Simulation summary

hexagonal dinickel phosphide / DFT (PBEsol) / mean atomic volume 10.8 Å3/atom [lab value: volume = 11.17 Å³/atom (diffraction)]